Calculated properties

Within r²SCAN+D3(BJ)+SOC, La substituting for Sr in SrAgCu2Sb2 (space group P-3m1) (1 in 4) (remark: doubtful: it includes the strain energy of another functional's geometry) is found to have a substitution energy of -0.73 eV. Zr_Mg (3-fold site) in Mg3BN3 (magnesium boron nitride) (space group No. 194) (1 in 18) was studied in DFT (r2SCAN), where its lattice constant a equals 3.615 Å, its lattice constant c equals 15.50 Å, its mean distance from the doped site to its 3 nearest neighbours equals 2.090 Å and its change in volume per atom equals 1.304 %. Within hybrid DFT (HSE06), Al2SiGeO6 (space group No. 157) is found to have a computed band gap of 6.12 eV. Within r²SCAN+D3(BJ), the (100) facet of ruthenium niobium oxide (RuNbO4) (space group No. 113) (7.2 Å film) is found to have a density of states within about 0.2 eV of the Fermi level of 0.475 states/eV per atom. Within DFT (r2SCAN), Li_i^{0} in magnesium scandium hafnium nitride (MgSc6HfN8) (space group No. 12) (48-atom cell) is found to have a largest shift of a host atom of 0.345 Å. Within DFT (r2SCAN), Y5BSe4 (space group No. 87) is found to have a lattice constant a of 9.039 Å and a lattice constant c of 5.694 Å. Within hybrid DFT (HSE06), S_Te (next to 4 Ag and 2 Bi) in silver bismuth telluride (Ag3BiTe4) (space group No. 12) (1 in 12) (remark: doubtful: it includes the strain energy of another functional's geometry) is found to have a substitution energy of 0.18 eV. MgCrO3 (space group R-3) was studied in DFT (r2SCAN), where its volume equals 9.8 Å³/atom. The (100) surface of BaIrRhB2 (space group I-4m2) (3.9 Å film) was studied in r²SCAN+SOC, where its surface energy equals 1.52 J/m2. Within HISS, the (11-20) facet of hafnium carbide (Hf3C2) (space group No. 166) (4.9 Å film) is found to have a density of states within about 0.2 eV of the Fermi level of 0.409 states/eV per atom. Within DFT (PBEsol), Ru_Co^{0} in MnRuCoSn intermetallic (space group No. 216) (32-atom cell) is found to have a mean outward shift of the defect site's first shell of neighbours of 0.041 Å and a largest shift of a host atom of 0.046 Å. Within DFT (r2SCAN), Pb_In in ZrZnInAl intermetallic (space group No. 47) (1 in 8) is found to have a lattice constant a of 4.140 Å, a lattice constant b of 4.176 Å, a lattice constant c of 4.272 Å, a mean distance from the doped site to its 12 nearest neighbours of 3.012 Å and a change in volume per atom of 0.711 %. Within DFT (PBEsol), v_Ga^{0} (4-fold site) in BaPtGa3 intermetallic (space group No. 107) (25-atom cell, from the pure elements) is found to have a formation energy of 1.51 eV. Within DFT (PBEsol), Cd_Mg in Ba3Mg2Al7 intermetallic (space group No. 12) (1 in 6) is found to have a substitution energy of -0.14 eV. fluorite-type PtAl2 (space group Fm-3m) was studied in DFT (LDA) (remark: doubtful: it includes the strain energy of another functional's geometry), where its formation energy equals -0.91 eV/atom. In experiments on it, the formation enthalpy is -252 kJ/mol (quoted from the de Boer and Pretorius compilations). ScZnIn (space group P63mc) was studied in DFT (r2SCAN), where its lattice constant a equals 4.492 Å, its lattice constant c equals 6.896 Å, its density equals 6.207 g/cm³, its mean distance to the nearest neighbour equals 2.742 Å and its shortest distance between two atoms equals 2.664 Å. Within DFT (r2SCAN), Co4Pt5Ni intermetallic (space group No. 123) is found to have a formation energy of -0.15 eV/atom. Ir_W in BaWO4 (barium tungstate) (space group No. 15) (1 in 4) was studied in DFT (PBEsol), where its net spin moment of the cell equals 1 μB and its largest spin moment on one atom equals 0.364 μB. Within r²SCAN+D3(BJ), Pt_Mg in magnesium metasilicate perovskite (1 in 8) is found to have a net spin moment of the cell of 2 μB and a largest spin moment on one atom of 1.244 μB. Within hybrid DFT (HSE06), UAu2Al2 (space group Cmme) (remark: not the ground state) is found to have a net magnetic moment of 0.64 μB/atom. Within r²SCAN+rVV10, the (100) surface of CoSi (space group Pnma) (10.6 Å film) is found to have a work function of 5.03 eV. In the lab, CoSi (P213) shows a work function of 4.87 eV (polycrystal). Within hybrid DFT (HSE06), ThTlTe2Br(001) surface (space group No. 11) (9.1 Å film) is found to have a surface energy of 0.08 J/m2. manganese iron nickel arsenide (Mn8Fe3NiAs4) (space group No. 215) was studied in WC (remark: doubtful), where its net magnetic moment equals 0.75 μB/atom. In5GaP4Sb2 (space group No. 21) was studied in hybrid DFT (HSE06), where its computed widest gap near the Fermi level equals 0.690 eV and its computed gap between filled and empty levels equals 0.690 eV. Within hybrid DFT (HSE06), titanium aluminum nitride (TiAl3N4) (space group No. 139) is found to have a density of states within about 0.2 eV of the Fermi level of 0.227 states/eV per atom. N substituting for O in CaLa2O4 (space group Fd-3m) (1 in 32) was studied in DFT (PBEsol) (remark: doubtful: the cell's symmetry or starting geometry may have kept it from a lower structure), where its computed gap between filled and empty levels equals 0.000 eV. Within r²SCAN+SOC, the (001) facet of Te (tellurium) (space group No. 221) (16.2 Å film) is found to have a density of states within about 0.2 eV of the Fermi level of 0.614 states/eV per atom. Within HSE06+D3, a 2D slab of MgMoO4 (magnesium molybdate) (space group No. 15) (1 layer) is found to have a cleavage energy of 0.32 J/m2. Within MACE-MPA-0 (machine-learned potential), Zr_Hf^{0} in HfZr3 intermetallic (space group No. 25) (32-atom cell, Hf-rich) is found to have a formation energy of -0.02 eV. Within SOGGA, Cu_Ni in L12 trinickel silicide (1 in 24) is found to have a density of states within about 0.4 eV of the Fermi level of 0.540 states/eV per atom. Mo substituting for Hf in cotunnite HfO2 (space group Pnma) (1 in 8) was studied in DFT (r2SCAN), where its net spin moment of the cell equals 2 μB and its largest spin moment on one atom equals 1.217 μB. CaMg6Zn6 intermetallic (space group No. 191) was studied in DFT (r2SCAN), where its lattice constant a equals 5.406 Å, its lattice constant c equals 9.561 Å, its density equals 3.967 g/cm³, its mean distance to the nearest neighbour equals 2.810 Å and its shortest distance between two atoms equals 2.703 Å.